Simulation summary

Calculations on trigonal Ti2N [P-3m1] with SevenNet-0 (machine-learned potential) yield a V/N of 12.4 A^3/atom. In experiments on Ti2N (I41/amd), the volume is 12.58 Å³/atom (diffraction).
With r2SCAN meta-GGA, we obtain for rhombohedral Ta4VC5 [R-3m] a V/N of 10.7 A^3/atom.